Computed values

BiPO4 (Cmcm), at 8 GPa by DFT-PBEsol → volume 12.4 Å³ per atom; vs experiment: BiPO4 (P21/m) at ambient pressure: volume = 13.44 Å³/atom (diffraction)
Al2Se5 (I4/m, tetragonal) by PET-OMAD-S (machine-learned potential) → volume 23.5 Å³ per atom
Hf3TiRh2 (P4mm), -2.25% biaxial strain in the (001) plane by DFT-r2SCAN → volume 17.5 Å³ per atom
MgZn3Te2SSe (Amm2) by DFT-HSE06 → volume 26.0 Å³ per atom
ordered PdIn0.5Al0.5 (P63/mmc, hexagonal) by DFT (LDA) → volume 16.2 Å³ per atom
PbHg2MgTe4 (I-4, tetragonal) by DFT-HSE06 → volume 37.9 Å³ per atom
ordered CaSe0.8Te0.2 (I4/m, tetragonal), biaxial ε_∥ = -3%, (001) plane by r2SCAN+D3(BJ)-ATM → volume 25.6 Å³ per atom
CaCo2Si2 (I4/mmm) by DFT-PBEsol → volume 14.5 Å³ per atom
ScRuNiAl (F-43m, cubic) by DFT (LDA) → volume 13.6 Å³ per atom
wurtzite ZnS (P63mc) by DFT-r2SCAN → volume 19.6 Å³ per atom; vs experiment: volume = 19.81 Å³/atom (diffraction)
TaAl2 (P4/nmm) by r2SCAN+SOC → volume 17.5 Å³ per atom
NaCa2AgBr6 (R3, rhombohedral) by PET-OMat-S (machine-learned potential) → volume 31.4 Å³ per atom
Ni2AgZn (P4/mmm, tetragonal), at 6 GPa by DFT-HSE06 → volume 12.4 Å³ per atom
Pb3ZnS3Te (Pm, monoclinic) by DFT (LDA) → volume 29.8 Å³ per atom
CuAu-ordered AgInSe2 by r2SCAN+D3(BJ)-ATM → volume 27.7 Å³ per atom; vs experiment: AgInSe2 (I-42d): volume = 27.27 Å³/atom (diffraction)
SnSe2 (R-3m, rhombohedral) by rev-vdW-DF2 → volume 27.6 Å³ per atom; vs experiment: SnSe2 (P-3m1): volume = 25.74 Å³/atom (diffraction)
Cs2AgBiBr6 (Fm-3m) by PET-OMat-S (machine-learned potential) → volume 37.8 Å³ per atom
SrBi2O4 (R-3m) by r2SCAN+rVV10 → volume 19.1 Å³ per atom
NaBeP (P63/mmc, hexagonal) by DFT-HSE06 → volume 17.1 Å³ per atom
FrRb2TaO4 (I-42m) by DFT-PBEsol → volume 23.4 Å³ per atom
cubic perovskite BaMoO3 (Pm-3m, cubic) by PET-OMat-S (machine-learned potential) → volume 14.2 Å³ per atom
ZrS2 (R-3m, rhombohedral) by MACE-MPA-0+D3(BJ) (machine-learned potential) → volume 22.7 Å³ per atom
SiC (Imm2), -0.8% biaxial strain in the (100) plane by GFN1-xTB (tight binding) → volume 11.5 Å³ per atom; vs experiment: unstrained SiC (51-layer polytype, R3m): volume = 10.34 Å³/atom (diffraction)
Zr2Cd (P63/mmc, hexagonal) by vdW-DF-cx → volume 21.5 Å³ per atom